[r2SCAN+D3(BJ)] In7GaTe4Se4 (Pm), S_Se defect (site 2 of 4), 12.5% S: lattice parameter a = 7.162 Å, b = 4.131 Å, lattice parameter c = 17.28 Å, average distance from the impurity site to the 3 nearest atoms = 2.514 Å, change in cell volume per atom = -0.599 %
[r²SCAN] Ti3Zn3N (Fd-3m), Mo_Ti defect, 1 in 12: lattice parameter a = 11.39 Å, average distance from the impurity site to the 2 nearest atoms = 2.129 Å, change in cell volume per atom = -0.255 %
[r²SCAN] Cd6SSe2Te3 (C222), Sb_Se defect, 1 in 4: lattice parameter a = 6.289 Å, b = 19.37 Å, lattice parameter c = 6.245 Å, average distance from the impurity site to the 4 nearest atoms = 2.791 Å, change in cell volume per atom = 1.303 %
[r²SCAN] LiCo6Ge6 (P-31m), Sb_Ge defect (site 3 of 3), 1 in 18: lattice parameter a = 5.029 Å, lattice parameter c = 7.569 Å, average distance from the impurity site to the 8 nearest atoms = 2.633 Å, change in cell volume per atom = 1.084 %
[GGA-PBEsol] FeIrB, slab model of the (100) surface, about 8 Å thick (on the ordered crystal's own axes): lattice parameter a = 5.855 Å, b = 5.855 Å, mean distance to the closest neighbouring atom = 2.064 Å, distance between the outermost atomic planes = 7.081 Å
[GGA-PBEsol] SrAl2H2 (P-3m1): lattice parameter a = 4.505 Å, lattice parameter c = 4.541 Å, ρ_calc = 2.987 g/cc, mean distance to the closest neighbouring atom = 1.909 Å, shortest interatomic distance = 1.729 Å; vs observed: a = 4.528, c = 4.721 Å
[r²SCAN] LiNbO3-type ZnTiO3 (R3c), Fe_Ti defect, 1 in 8: lattice parameter a = 5.085 Å, lattice parameter c = 13.71 Å, average distance from the impurity site to the 3 nearest atoms = 1.871 Å, change in cell volume per atom = -0.661 %
[r2SCAN+D3(BJ)] SrBi2O4 (C2/m), Mg substituting for Bi (site 2 of 2), 1 in 8: lattice parameter a = 18.56 Å, b = 4.282 Å, lattice parameter c = 6.099 Å, average distance from the impurity site to the 4 nearest atoms = 2.035 Å, change in cell volume per atom = -4.137 %